DFT results

At the TASK level, MnFe$_2$Co$_3$ (space group P2/m) shows a density of electronic states g(E) within roughly 0.2 eV on either side of the Fermi level of 0.828 states/eV per atom, a spin polarization near the Fermi level of -69.77 % and a largest local spin magnetic moment μ$_{spin}$ of 3.301 μ_B.

According to r²SCAN+D3(BJ)-ATM+SOC, wurtzite InAs (space group P6$_3$mc) (ε_[11$\bar{2}$0] = -1%, uniaxial) has a strain energy of 0.701 meV/atom and a uniaxial stress σ (positive in tension) of -0.798 GPa.

According to HSE06, Cs3Bi2Br9 (space group P-3m1) (+1.5% biaxial strain in the (0001) plane) has a cell length a of 8.272 Å, a unit-cell parameter c of 9.918 Å, a D$_{calc}$ of 4.339 g cm⁻³, a mean nearest-neighbour distance of 3.070 Å, a shortest Br nearest-neighbour distance of 2.729 Å and a longest Br–neighbour distance in the first coordination sphere of 3.012 Å. Measurements on unstrained Cs3Bi2Br9 (P-3m1) find a density of 4.65 g/cm³. Measurements on unstrained Cs3Bi2Br9 (layered vacancy-ordered perovskite, P-3m1) find a = 7.967, c = 9.842 Å (300 K, powder XRD).

At the r²SCAN+rVV10 level, HPbSeCl (space group C2/m) (biaxially strained by -1.5% in the (001) plane) shows a lowest Γ-point phonon frequency excluding acoustic modes (imaginary reported as negative) of 30.85 cm-1.

At the PBEsol level, Zn2Cd5Te7 (space group Imm2) shows a K$_0$ of 43 GPa.

At the PBEsol level, CsAgHfF$_6$ (space group P312) (strained +4.5% in shear between [1$\bar{1}$00] and [11$\bar{2}$0]) shows a computed minimum vertical band gap of 3.318 eV.

At the LAK level, Ba$_2$Cu (space group Amm2) shows a density of electronic states g(E) within roughly 0.2 eV on either side of the Fermi level of 0.833 states/eV per atom and an average electron speed at the Fermi level of 3.570 10⁵ m/s.

According to r2SCAN, Li$_5$NBr$_2$ (space group Immm) has a V/N of 17.2 Å3/atom.

According to AM05, PtAu2 (space group I4/mmm) (remark: doubtful: it includes the strain energy of another functional's geometry) has a ΔE$_f$ of 0.05 eV atom⁻¹.

According to vdW-DF-cx, Ni3Sn (space group P63/mmc) (-2.4% uniaxial strain along [1-100]) has a density of electronic states g(E) within roughly 0.2 eV on either side of the Fermi level of 0.585 states/eV per atom.

At the r2SCAN level, MnSnAl (space group P42/mmc) (remark: doubtful) shows a lowest Γ-point phonon frequency excluding acoustic modes (imaginary reported as negative) of 29.63 cm-1.

According to HSE06+D3(BJ), 2H-TaS$_2$ (ε = +3% along [1$\bar{1}$00], all other strain components zero) has a lowest Γ-point phonon frequency excluding acoustic modes (imaginary reported as negative) of 32.79 cm-1.

At the TPSS level, Ba2Au (space group P-3m1) shows a computed band-gap energy of 0.00 eV.

According to TASK, Na$_3$SeO$_4$F (space group P$\bar{4}$3m) has a computed minimum vertical band gap of 6.617 eV.

At the PET-MAD-S 1.6 (machine-learned potential) level, AuCu2SbS4 (space group I-42m) (+1% uniaxial strain along [001]) (remark: without LO-TO splitting) shows a highest phonon wavenumber at q = 0 (without LO–TO splitting) of 318 cm-1.

At the PBEsol level, CsAgF$_5$ (space group C2/m) shows a ΔE$_f$ of -1.55 eV atom⁻¹.